| Compound | Symmetry | System | Functional | Result | measured |
|---|---|---|---|---|---|
| CaTa2O6 | #71 | - | DFT-r2SCAN | formation enthalpy -3.23 eV per atom | - |
| BiSCl | #59 | - | r2SCAN+rVV10 | volume per atom 27.7 Å^3/atom | BiSCl (Pnma): volume = 25.33 Å³/atom (diffraction) |
| Rb4HfBi2S | #6 | - | DFT-HSE06 | calculated minimum direct band gap 0.42 eV | - |
| Li4Ti11B6O12 | P321 | - | DFT-r2SCAN | volume per atom 8.8 Å^3/atom | - |
| NbMoCN | P3m1 | - | DFT-r2SCAN | formation enthalpy -0.66 eV per atom | - |
| SnF2 | #15 | - | rev-vdW-DF2 | magnetization M 0.00 μ_B/atom | - |
| Rh5Zn2In33Ga4 | #75 | wavelength: 633, thickness: 10 | r2SCAN, for the best-conducting or the mean polarisation | lowest plasmon energy ħω_p (highest-conductivity or averaged polarization) 12.16 eV | - |
| RbSO3Br | #164 | - | DFT-r2SCAN | mass density 2.30 g/cm3; decomposition energy (negative if stable) 55 meV/atom; cohesive energy 3.73 eV per atom | - |
| SrTe2Br | #63 | - | r2SCAN+rVV10 | magnetization M 0.00 μ_B/atom | - |
| XeO2F2 | #63 | - | DFT-HSE06 | calculated E_gap 4.34 eV | - |
| Cs2Pb2O3 | #199 | - | r2SCAN+rVV10 | volume per atom 26.1 Å^3/atom | - |
| PdPtHfS6 | #8 | - | optB86b-vdW | magnetization M 0.00 μ_B/atom | - |
| AgAlSe2 | #115 | - | DFT-HSE06 | calculated E_gap 1.81 eV | AgAlSe2 (chalcopyrite, I-42d): band gap = 2.55 eV |
| LaAcGa2O6 | R32 | - | DFT-r2SCAN | calculated E_gap 4.12 eV | - |
| Ga3I2Br | #8 | - | r2SCAN+rVV10 | mass density 4.48 g/cm3; decomposition energy (negative if stable) 1 meV/atom; cohesive energy 2.71 eV per atom | - |
| Heusler ScNi2In | - | - | PBEsol with the coupling to phonons | Sommerfeld constant γ 7.44 mJ/(mol K²) | - |